First-principles data

We ran DFT-r2SCAN on Zr$_3$Cu$_3$Zn$_8$ (space group Immm) and found that its volume is 15.2 Å³ per atom. When Li$_2$USnSe$_4$ (space group P2/m) is calculated with DFT-r2SCAN, the volume is 24.4 Å³ per atom. We ran DFT-r2SCAN on Na3Ca2US6 (space group C2/m) and found that its volume is 23.0 Å³ per atom. When ordered Ba$_{0.6}$Sr$_{0.4}$Cl$_2$ (space group R-3m) is calculated with r²SCAN+rVV10, the volume is 30.6 Å³ per atom. In the lab, Y2In (P63/mmc) shows a volume of 28.26 Å³/atom (diffraction). We ran DFT-r2SCAN on Y$_2$In (space group Cmcm) and found that its volume is 28.8 Å³ per atom. When Ca$_2$MgAu$_3$Ge$_4$ (space group P-4m2) is calculated with DFT-r2SCAN, the volume is 20.6 Å³ per atom. We ran r²SCAN+rVV10 on Ba$_2$MgUTe$_5$ (space group Cmc2$_1$) and found that its volume is 36.1 Å³ per atom. We ran DFT-r2SCAN on ScHf$_2$Sn$_2$ (space group P4/mbm) and found that its volume is 22.6 Å³ per atom. We ran DFT-r2SCAN on Ba$_2$CuAl$_7$ (space group P-4m2) and found that its volume is 23.0 Å³ per atom. We ran DFT-r2SCAN on Ba$_2$Pd$_6$InAl (space group C2/m) and found that its volume is 22.9 Å³ per atom. We ran r²SCAN+rVV10 on Ag$_2$GeSbTe$_4$ (space group P2/m) and found that its volume is 26.3 Å³ per atom. When TiTaSn$_4$ (space group I4/mcm) is calculated with DFT-r2SCAN, the volume is 22.5 Å³ per atom. We ran DFT-r2SCAN on HfZr2Co (space group Cmcm) and found that its volume is 19.6 Å³ per atom. We ran DFT-r2SCAN on La$_4$AgGaO (space group Cmcm) and found that its volume is 27.6 Å³ per atom. In the lab, KAuO2 (Pmmm) shows a volume of 15.75 Å³/atom (diffraction). We ran DFT-r2SCAN on KAuO$_2$ (space group Pmmm) and found that its volume is 15.9 Å³ per atom. When C4H10HgS2 (C2/c) is measured, the volume is 11.49 Å³/atom (294 K, diffraction). When C$_4$H$_{10}$HgS$_2$ (space group C2/c) is calculated with r²SCAN+rVV10, the volume is 10.4 Å³ per atom.